First-principles data

formula	space group	case	functional	remark	result	lab value
IrPdSi2	Pmc21	-	PBEsol	-	calculated band gap 0.00 eV	-
CuCd2GaTe2S2	C2	-	HSE06	-	mean distance from Te to its 4 nearest neighbours 2.725 Å; mean distance from S to its 4 nearest neighbours 2.457 Å	-
YLaSbO$_{2}$	I4mm	(100) surface, 7.8 Å film	PBEsol	-	surface energy 0.92 J/m²	-
SrCuAsF	P4/nmm	(101) surface, 11.0 Å film	PBEsol	-	work function 2.92 eV	-
D024 Pt$_{3}$Ti	-	scandium replacing platinum (Sc$_{Pt}$) (site 1 of 2), 1 in 24	HSE12	-	density of states within about 0.4 eV of the Fermi level 0.246 states/eV per atom	-
Ni$_{5}$Mg$_{3}$O$_{8}$	R$\bar{3}$m	platinum replacing nickel (Pt$_{Ni}$) (site 1 of 3), 1 in 10	PBEsol	not the ground state; doubtful: the cells may be in different spin or electronic states, so their differences needn't come from the stated change	substitution energy 2.81 eV	-
3R-silver indium oxide	-	-	SevenNet-l3i5+D3(BJ) (machine-learned potential)	-	volume 15.1 Å³ per atom	volume = 14.63 Å³/atom (diffraction)
Zr$_{5}$GeSb$_{3}$	P6$_{3}$/mcm	bismuth replacing antimony (Bi$_{Sb}$), 1 in 12	PBEsol	-	density of states within about 0.4 eV of the Fermi level 0.477 states/eV per atom	-
Au$_{2}$Nb	P6/mmm	titanium replacing gold (Ti$_{Au}$), 1 in 18	r2SCAN	-	lattice constant a 4.660 Å; lattice constant c 2.750 Å; mean distance from the doped site to its 11 nearest neighbours 2.871 Å; change in volume per atom 0.174 %	-
cobalt phosphoselenide (CoPSe)	P2$_{1}$3	-	HSEsol	-	calculated smallest direct gap 1.971 eV	-
Pt$_{4}$Sr$_{2}$Si$_{3}$	I$\bar{4}$m2	(100) surface, 6.2 Å film	HSEsol	-	work function 3.84 eV	-
Pb4S2SeTe	Pm	neutral Pb vacancy (next to 1 S, 4 Se and 1 Te), 32-atom cell, from the pure elements	r2SCAN+rVV10	-	formation energy 2.41 eV	-